DFT results

LuRhCd4 (F-43m) / r2SCAN meta-GGA / net magnetic moment μ: 0.00 μB/atom
CaCuScS3 (calcium copper scandium sulfide) (Cmcm, orthorhombic) / r2SCAN meta-GGA / calculated lowest direct bandgap: 1.33 eV
Ba2Hg intermetallic (I4/mmm, tetragonal) / r2SCAN meta-GGA / phonon-limited electrical resistivity at room temperature in the lowest-resistivity direction: 36.96 μΩ-cm / ratio of the largest to the smallest principal resistivity: 1.22 / r2SCAN electron-phonon resistivity at 77 K in the Ziman approximation: 9.31 μΩ-cm / r2SCAN phonon-limited TCR at room temperature: 0.337 % per K / Drude relaxation time at room temperature (r2SCAN): 9.8 fs / r2SCAN plasma frequency: 3.56 eV
SrPo (strontium polonide) (Fm-3m, cubic) / r2SCAN+rVV10 / D_calc: 6.23 g/cc / energy relative to competing phases: -368 meV/atom / atomization energy per atom: 3.96 eV atom⁻¹; vs measured: density = 6.3 g/cm³ (halite type)
ZrCu4Ag (F-43m) / GGA-PBEsol / ρ(300 K) for 8 nm × 8 nm wire: 44.5 μΩ-cm
RbNaAl2Se4 (I422) / r2SCAN, of the electrons alone, at long wavelengths / refractive index anisotropy (Δn): 0.179 / optical index n: 2.155
K2Sc2As2O7 (P-3m1, trigonal) / HSE06 hybrid DFT / calculated energy band gap: 5.28 eV
Cs6WO6 (cesium tungsten oxide) (R-3, rhombohedral) / HSE06 hybrid DFT / calculated energy band gap: 3.32 eV
Tl3TaSe4 (thallium tantalum selenide) (I-43m, cubic), temperature: 600, doping: 21 / r2SCAN meta-GGA / electron transport effective mass at 600 K and a carrier density of 10²¹ cm⁻³: 1.36 mₑ / n-type Fermi surface complexity factor Nv*K* (10²¹ cm⁻³, 600 K): 2.3 / n-type PF_max (best axis, 600 K, τ = 10 fs): 31.7 μW/(cm K²) / conductivity effective mass m*c at 600 K for a hole concentration of 10²¹ cm⁻³: 1.30 mₑ / Nv*K* (p = 10²¹ cm⁻³, T = 600 K): 3.7 / peak thermoelectric power factor (PF) for holes along the most favourable axis at 600 K with a constant relaxation time of 10 fs: 51.3 μW/(cm K²)
W2MoTe2Se4 (Amm2, orthorhombic) / r2SCAN+D4 / V/N: 25.1 Å³/atom
Th2Bi2AsSe (P4mm, tetragonal) / GGA-PBEsol / V/N: 27.1 Å³/atom
LiPdH2 (lithium palladium hydride) (R-3m, rhombohedral) / r2SCAN meta-GGA / formation energy from the elements: -0.28 eV atom⁻¹
LaPtSn intermetallic (F-43m, cubic) / r2SCAN+rVV10 / formation energy from the elements: -1.00 eV atom⁻¹
LaNbO4 (lanthanum niobate) (I41/amd, tetragonal) / r2SCAN meta-GGA / calculated energy band gap: 4.70 eV; vs measured: LaNbO4 (monoclinic fergusonite, C2/c): band gap = 4.35 eV (powder, UV-vis diffuse reflectance)
Nb2MoAsTe3 (P21/m, monoclinic) / r2SCAN+rVV10 / V/N: 23.4 Å³/atom
TaNS (Pmmn) / r2SCAN meta-GGA / static εr: 44.5
GeO2 (germanium dioxide) (I41/amd, tetragonal) / r2SCAN meta-GGA / average electron effective mass: 0.30 mₑ
SrHg4 (Imma) / r2SCAN meta-GGA / V/N: 26.9 Å³/atom
RhSeCl (P63mc, hexagonal) / r2SCAN meta-GGA / net magnetic moment μ: 0.00 μB/atom
galena (PbS) (Fm-3m) / r2SCAN meta-GGA / formation energy from the elements: -0.67 eV atom⁻¹; vs measured: formation enthalpy = -100 kJ/mol (298 K)
BaI4 (Cmcm) / r2SCAN+rVV10 / D_calc: 5.03 g/cc / atomization energy per atom: 2.83 eV atom⁻¹
half-Heusler LiCdSb / r2SCAN+rVV10 / frequency of the lowest-lying optic mode at the zone centre: 131 cm⁻¹ / ω_max(Γ) with LO–TO splitting: 271 cm⁻¹ / average polar-mode frequency ⟨ω⟩: 153 cm⁻¹
Tl2CaS2 (P-3m1) / r2SCAN meta-GGA / formation energy from the elements: -1.25 eV atom⁻¹
ordered GeAs0.75P1.25 (Cm, monoclinic) / optB86b-vdW / D_calc: 3.97 g/cc
antiperovskite Mn3PtN (Pm-3m, cubic) / r2SCAN, from the Fermi surface / average Drude plasma frequency: 2.40 eV
Li2Al3Sn intermetallic (P4/mmm, tetragonal) / r2SCAN meta-GGA / D_calc: 3.30 g/cc / energy relative to competing phases: 97 meV/atom / atomization energy per atom: 2.98 eV atom⁻¹ / N(EF): 0.36 per eV per atom
ThAu2In (Fm-3m) / r2SCAN meta-GGA / net magnetic moment μ: 0.00 μB/atom
Mo2CCl2 (P-3m1, trigonal) / vdW-DF-cx / net magnetic moment μ: 0.00 μB/atom
Nb2In7C (R-3m), wavelength: 633, thickness: 10 / PBEsol, from the optical spectrum / conduction-electron plasma energy: 5.26 eV
KAsH2 (C2) / r2SCAN+rVV10 / net magnetic moment μ: 0.00 μB/atom
MgIn2Se4 (magnesium indium selenide) (Imma, orthorhombic) / r2SCAN meta-GGA / ε_inf: 8.08
MoAl4 intermetallic (Cm, monoclinic) / r2SCAN+rVV10 / net magnetic moment μ: 0.00 μB/atom